DFT results

HgGa2Po4 in I-42m, (101) surface, 5.5 Å film by HISS+SOC => calculated band gap 1.35 eV
Rb2HgO2 in I4/mmm, No. 139, N(O), 1 in 18 by r2SCAN (remark: doubtful: the k-points may have missed a band edge, or a crossing of bands) => calculated largest energy gap near the Fermi level 1.578 eV
LiNbO2 in P63/mmc, Co substituting for Li, 1 in 8 by r2SCAN => total spin moment ms of the cell 2 Bohr magnetons, maximum site-projected spin moment 1.892 Bohr magnetons
Ti4MoWSe2Te10 in Cm by optB88-vdW => D(E) averaged from about 0.4 eV below to about 0.4 eV above EF 0.757 states/eV per atom
Nb2Pd9Zn in P4/mmm, No. 123, O(i)^0, 24-atom cell, from the pure elements by HSE06 (remark: doubtful: it includes the strain energy of another functional's geometry) => defect formation enthalpy ΔHf -0.34 eV
AgIn5Te8 in P-42m by GW (G₀W₀@r2SCAN) => calculated largest energy gap near the Fermi level 1.054 eV, calculated HOMO-LUMO gap 1.054 eV; vs observed: band gap 1.11 eV (optical)
MnSbSe2Br in Pnma, No. 62, (001) slab, 12.7 Å film by r2SCAN (remark: not the ground state) => maximum site-projected spin moment 4.548 Bohr magnetons
MgYPd in Pnma, No. 62, (001) slab, 8.6 Å film by PBEsol => electron work function 3.14 eV
ordered Sr0.75Ca0.25O in Pm-3m, No. 221, Ca(Sr)^0, 32-atom cell, from the pure elements by OFR2 (remark: doubtful: it includes the strain energy of another functional's geometry) => defect formation enthalpy ΔHf -0.32 eV
Mg5Ni3O8 in R-3m, No. 166, Ni(Mg)^0 (site 1 of 3), 32-atom cell by r2SCAN (remark: doubtful: two programs disagree under PBEsol) => calculated largest energy gap near the Fermi level 2.584 eV, calculated HOMO-LUMO gap 2.584 eV
Sr2Pd4As3 in I-4m2, No. 119, Au(Pd) (3-fold site), 1 in 20 by r2SCAN => D(E) averaged from about 0.4 eV below to about 0.4 eV above EF 0.374 states/eV per atom
Y2IrNi in P2_1/m, No. 11 by r2SCAN => smallest interatomic separation 2.538 Å
PbSnSe2 in P-1, No. 2, Vac(Pb)^0, 32-atom cell, from the pure elements by SG4 (remark: doubtful: it includes the strain energy of another functional's geometry) => defect formation enthalpy ΔHf 1.39 eV
AuAg4 in I4/m, No. 87 by r2SCAN => ΔEf -0.05 eV atom⁻¹
Pd12In3Sn in P4/mmm, No. 123, Zn(In) (site 1 of 2), 1 in 6 by r2SCAN => D(E) averaged from about 0.4 eV below to about 0.4 eV above EF 0.690 states/eV per atom
ordered CdS0.6Te0.4 in Cm, No. 8, Vac(S)^0 (site 2 of 3), 30-atom cell by r2SCAN => calculated largest energy gap near the Fermi level 1.358 eV, calculated HOMO-LUMO gap 1.358 eV; vs observed: CdS0.6Te0.4 (alloy): optical gap 1.54 eV (film, direct allowed transition, Tauc plot)
cubic Ca3PCl3 by vdW-DF2 => ΔEf -2.41 eV atom⁻¹
Sc2MoGa5 in I4mm, No. 107, (100) slab, 9.2 Å film by PBEsol => calculated band gap 0.00 eV
K2NaZnF6 in Fm-3m, (110) surface, 8.8 Å film by PBEsol => D(E) averaged from about 0.2 eV below to about 0.2 eV above EF 0.791 states/eV per atom
HfNb2Cr2N5 in R3m, No. 160, Co(Cr) (site 1 of 2), 1 in 8 by HSEsol (remark: doubtful: the cells may differ in a second way, such as a distortion that only some of them made, so their differences needn't come from the stated change) => total spin moment ms of the cell 19.77 Bohr magnetons
Pb3CdSeTe3 in Pmmm, No. 47 by r2SCAN => a 4.466 Å, cell length b 6.392 Å, lattice constant c 8.913 Å
thallous chloroplatinate (Tl2PtCl6) in Fm-3m, No. 225 by HSE06 => calculated minimum direct band gap 3.029 eV
MnAgAl2 in P4/mmm, No. 123, Mn(Ag)^0, 32-atom cell, from the pure elements by HSE06 (remark: doubtful: it includes the strain energy of another functional's geometry) => defect formation enthalpy ΔHf 0.12 eV
MgZrPdIn in F-43m, No. 216 by r2SCAN => a 6.762 Å, crystal density 7.236 g/cc, average nearest-neighbor distance ⟨dNN⟩ 2.928 Å, Pd–neighbour distance averaged over the 8 closest atoms 2.928 Å
AuZn5 in P-62m, No. 189, (10-10) slab, 12.4 Å film by HSE06 => D(E) averaged from about 0.2 eV below to about 0.2 eV above EF 0.190 states/eV per atom
InGa4P2As3 in I-4m2, (100) surface, 8.0 Å film by HSE06 => E_surf 0.69 J m-2
AuCu5Zn2 in Pbam, No. 55, Ag(Au), 1 in 4 by HISS => D(E) averaged from about 0.4 eV below to about 0.4 eV above EF 0.208 states/eV per atom
Co5NiIn2 in I4/mmm, No. 139 by PBEsol => ΔEf 0.19 eV atom⁻¹
scandium monosulphide (ScS) in P6_3/mmc, No. 194 by HISS => calculated band gap 0.00 eV; vs observed: ScS (Fm-3m): band gap 0 eV (metallic, no gap)
In5AlAs4Sb2 in Pm, No. 6 by SG4 => mean atomic volume 29.3 A^3/atom
Hf3Ti2TaN6 in C2/m, (010) surface, 9.3 Å film by r2SCAN => D(E) averaged from about 0.2 eV below to about 0.2 eV above EF 0.423 states/eV per atom
Y4PtZn2Al in R-3m, No. 166 by r2SCAN => a 5.025 Å, lattice constant c 24.54 Å, crystal density 6.576 g/cc, average nearest-neighbor distance ⟨dNN⟩ 3.002 Å, smallest interatomic separation 2.943 Å